DFT results

Within DFT-r2SCAN, Ag1 Au2 Cs1 Se2 (space group C2/c) is found to have a theoretical band-gap energy of 2.0 eV. Within DFT-PBEsol, Mg2Al6N (space group Fm-3m) (on the lattice of Mg2Sc6N) is found to have a theoretical band-gap energy of 0.0 eV. Au1 Gd3 In3 Pt2 (space group P-62m) was studied in PBEsol+U, where its theoretical band-gap energy equals 0.0 eV. Within DD-RSH-CAM, WSe2 (tungsten(IV) selenide) (space group P-6m2) (biaxially strained by -1.5% in the (0001) plane) is found to have a theoretical band-gap energy of 1.7 eV. In experiments on WSe2 (phase not stated), the band gap is 1.2 eV (indirect, bulk, p-type). Within LAK, S3 Sb4 (space group R-3m) is found to have a theoretical band-gap energy of 0.0 eV. cubic perovskite strontium metasilicate (biaxially strained by -1% in the (001) plane) was studied in DFT-HSE06, where its theoretical band-gap energy equals 4.9 eV. Within BEEF-vdW, Ag3 Mn3 S8 V1 (space group R-3m) is found to have a theoretical band-gap energy of 0.0 eV. K2TeI6 (potassium hexaiodotellurate(IV)) (space group I4/m) (with the lattice vectors of K2TeAt6) was studied in DFT-HSE06, where its theoretical band-gap energy equals 2.4 eV. Measurements on unstrained K2TeI6 (P21/c) find an optical gap of 1.38 eV (optical). Within DFT-PBEsol, MAX-phase V2GaC (biaxially strained by -1% in the (0001) plane) is found to have a theoretical band-gap energy of 0.0 eV. Pd3 Ti2 V4 (space group Fmm2) (+4.5% shear deformation between [010] and [001]) was studied in DFT-HSE06, where its theoretical band-gap energy equals 0.0 eV. Within DFT-HSE06, Ra2SH2 (space group I4/mmm) is found to have a theoretical band-gap energy of 3.2 eV. As1 Ba1 Cd1 F1 (space group P4/nmm) (under uniaxial strain of -0.75% in the [001] direction) was studied in evGW0@PBEsol, where its theoretical band-gap energy equals 1.6 eV.